Within DFT-LDA, ordered W0.5Mo0.5O3 (P2_1/m) is found to have a mean electron effective mass of 0.48 electron masses. Within GGA-PBE, Pt (Fm-3m) is found to have a bulk modulus of 257 GPa. In the lab, it shows a bulk modulus of 278 GPa. Ga5AlP6 (Cm) was studied in HSE06@PBE, where its calculated band gap equals 2.33 eV. Within PBE+D3(BJ), Ta4NiS8 (P-3m1) is found to have a volume of 17.1 Å³ per atom. Within GGA-PBEsol, Zn2Mg5O7 (R-3m) (+4.5% axial strain along [11-20] at fixed cross-section) is found to have a mean distance to the nearest neighbour of 2.111 Å, a shortest distance from Mg to its first shell of neighbours of 2.105 Å and a longest distance from Mg to its first shell of neighbours of 2.164 Å. ZnCdCaSb2 (P3m1) ((0001)-plane biaxial strain: +2%) was studied in GGA-PBEsol, where its lattice constant a equals 4.613 Å, its lattice constant c equals 7.317 Å, its density equals 5.683 g/cm³, its mean distance to the nearest neighbour equals 2.884 Å, its shortest distance from Ca to its first shell of neighbours equals 3.211 Å and its longest distance from Ca to its first shell of neighbours equals 3.213 Å. PtTiSiGe (Pmn2_1) ([100] axis strained uniaxially by +1%) was studied in r²SCAN, where its longest distance from Ge to its first shell of neighbours equals 2.695 Å and its mean transverse strain equals -0.332 %. Within optB86b-vdW, an atomically thin sheet of ordered In0.5Ga0.5Se (-0.75% equibiaxial in-plane strain) is found to have an energy relative to the unstrained cell of 0.965 meV/atom and a mean in-plane stress, positive in tension of -0.596 N/m. Within GGA-PBE, Ag2H2OS (Pm) (remark: doubtful: it includes the strain energy of another functional's geometry) is found to have a formation energy of -0.26 eV per atom. Within GFN1-xTB (tight binding), NbWS3Se (Cm) is found to have a density of states within about 0.4 eV of the Fermi level of 0.554 states/eV per atom, a shear modulus (Hill average) of 21.04 GPa, a Young's modulus (Hill average) of 56.57 GPa and a Poisson's ratio (Hill average) of 0.344. AlPO4 (P2_1) ((010)-plane biaxial strain: +1.5%) was studied in GGA-PBE, where its volume equals 16.7 Å³ per atom. When unstrained AlPO4 (P3221) is measured, the volume is 12.88 Å³/atom (298 K, diffraction). 2H-SnS2 (P-3m1) (+3.6% shear strain between [1-100] and [0001]) was studied in PBE0, where its calculated band gap equals 2.80 eV. As measured, unstrained SnS2 (hexagonal, P-3m1) has a band gap of 2.3 eV. Within rev-vdW-DF2, ordered Sn0.5Si1.5C3 (R3m) (same cell size and shape as GeSi3C6) is found to have a density of states within about 0.2 eV of the Fermi level of 0.235 states/eV per atom. InGa3Se3S (P3m1) (+2% biaxial strain in the (0001) plane, other dimensions held) was studied in optB88-vdW, where its hole mass (harmonic mean over directions) equals 0.173 m_e. ordered Si0.5Sn0.5 (P6_3mc) was studied in r²SCAN, where its bulk modulus equals 64 GPa. Within GFN1-xTB (tight binding), AlGa2PAs2 (Cm) ((001)-plane biaxial strain: +1%) is found to have a volume of 23.0 Å³ per atom.